alpha-AgSbS2 [C2/c], face: (0 0 1) | a search for surface states (r2SCAN+rVV10) | calculated part of the energy gap E<sub>g</sub> taken up by surface states: 0.19 eV | calculated band gap narrowing due to occupied surface states: 0.07 eV | calculated energy depth to which empty surface states extend into the bandgap: 0.13 eV
TiNi<sub>6</sub>Ge [Fm-3m] | r2SCAN | average volume per atom: 11.2 A^3/atom
CdGa<sub>2</sub>Se<sub>2</sub>S<sub>2</sub> [C2] | r2SCAN | bulk modulus K: 41 GPa
YPt5 [P6/mmm], (21-31) surface | r2SCAN | γ<sub>surf</sub>: 1.64 J m⁻²
VRhAs [Pnma], (210) surface plane | r2SCAN | H adsorption energy (r2SCAN): -0.748 eV
TcCo<sub>5</sub>In<sub>2</sub> [I4/mmm] | r2SCAN | elongation of the Wulff shape: 1 | degree of flatness of the equilibrium particle shape: 1.02 | area fraction of the dominant facet family in the Wulff shape: 34 % | Wulff-shape surface energy Σγ_hkl A<sub>hkl</sub>/ΣA_hkl: 1.61 J m⁻² | formation energy E<sub>f</sub> of 5 nm NPs: 0.333 eV/atom | Wulff shape sphericity Ψ: 0.95
Ni<sub>5</sub>ZnGa<sub>2</sub> [Cmmm], (221) surface plane, non-spin-polarized | r2SCAN | WF: 4.87 eV
LaPd<sub>2</sub>Si<sub>2</sub> [I4/mmm] | r2SCAN | G: 59 GPa | elastic modulus: 153 GPa
Zr<sub>2</sub>WSi<sub>2</sub> [P4/mbm], (201) surface plane | BEEF-vdW, on RPBE's structures | H adsorption energy (BEEF-vdW): -1.13 eV
Mg3TeO6 [P21/c] | r2SCAN | net spin moment: 0.00 μB/atom
Sc2SnN [P63/mmc] | r2SCAN | average volume per atom: 16.9 A^3/atom
Mn<sub>6</sub>AlGe [P4/mmm] | r2SCAN | average volume per atom: 14.0 A^3/atom
LuAu<sub>2</sub> [I4/mmm], (110) surface plane | r2SCAN | γ<sub>surf</sub>: 1.12 J m⁻²
Gd3CuO6 [Cmc21] | r2SCAN | calculated band-gap energy: 0.52 eV
Cu<sub>2</sub>SnTeSe<sub>2</sub> [Imm2] | r2SCAN | crystallographic density D<sub>x</sub>: 5.89 g/cm3 | energy above the convex hull of competing phases: 27 meV per atom | cohesive energy of the solid: 3.34 eV/atom
Sc7In3N2 [I4/mmm] | r2SCAN | E<sub>form</sub>: -1.09 eV/atom
CrRe<sub>2</sub>O<sub>8</sub> [P-3m1] | r2SCAN (remark: the magnetic order is undecided) | largest atom-resolved magnetic moment: 2.03 Bohr magnetons | saturation magnetization: 0.14 T | magnitude of the spin polarization at the Fermi level: 100 % | min(E<sub>non</sub>-FM) − E<sub>FM</sub>: 1 meV per magnetic atom
Nb<sub>2</sub>Ni<sub>5</sub>Te<sub>6</sub> [P-1] | r2SCAN+rVV10 | G: 33 GPa | elastic modulus: 82 GPa
Li<sub>2</sub>Sn<sub>2</sub>S<sub>3</sub> [C2/m] | r2SCAN+rVV10 | bulk modulus K: 32 GPa
AgS<sub>2</sub> [Pa-3], (100) surface plane | r2SCAN | γ<sub>surf</sub>: 0.28 J m⁻²
half-Heusler LiMgP [F-43m] | r2SCAN+rVV10 | calculated smallest direct gap: 3.13 eV
Sc3Bi2S [P-3m1] | r2SCAN | net spin moment: 0.00 μB/atom
Li<sub>2</sub>AuSn [F-43m], (331) surface plane | r2SCAN | γ<sub>surf</sub>: 0.74 J m⁻²
TiV<sub>2</sub>Mo<sub>3</sub>B<sub>4</sub> [Amm2], (120) surface plane | r2SCAN | WF: 4.58 eV
HfTi2N [C2221] | r2SCAN | crystallographic density D<sub>x</sub>: 8.00 g/cm3 | energy above the convex hull of competing phases: 45 meV per atom | cohesive energy of the solid: 6.20 eV/atom | N(E<sub>F</sub>): 0.45 per eV per atom
Cu2ZnSiS4 [Pc] | an optimally tuned hybrid with spin-orbit coupling | calculated band-gap energy: 3.34 eV; vs experiment: Cu2ZnSiS4 (α, orthorhombic): band gap 3.25 eV
ZrTi<sub>5</sub>N<sub>6</sub> [C2/m] | r2SCAN | crystallographic density D<sub>x</sub>: 5.77 g/cm3 | energy above the convex hull of competing phases: 39 meV per atom | cohesive energy of the solid: 6.73 eV/atom | N(E<sub>F</sub>): 0.42 per eV per atom
Na<sub>2</sub>HgSiTe<sub>4</sub> [I-4], (132) surface plane | r2SCAN+rVV10 (remark: perhaps lowered by a distortion) | γ<sub>surf</sub>: 0.30 J m⁻²
Y<sub>2</sub>MoO<sub>3</sub>(SeO<sub>3</sub>)<sub>3</sub> [P-1] | r2SCAN | average volume per atom: 13.2 A^3/atom; vs experiment: volume 13.04 Å³/atom (298 K, diffraction)
TiCrAs<sub>2</sub> [P-3m1] | r2SCAN | elongation of the Wulff shape: 1.06 | degree of flatness of the equilibrium particle shape: 1 | area fraction of the dominant facet family in the Wulff shape: 38 % | Wulff-shape surface energy Σγ_hkl A<sub>hkl</sub>/ΣA_hkl: 1.22 J m⁻² | formation energy E<sub>f</sub> of 5 nm NPs: -0.567 eV/atom | Wulff shape sphericity Ψ: 0.93
Hf2ZrAs [Cmcm], (130) surface | r2SCAN | WF: 3.98 eV
Sm<sub>3</sub>Hg<sub>5</sub>Cd [P6<sub>3</sub>/mcm] | r2SCAN | average volume per atom: 24.9 A^3/atom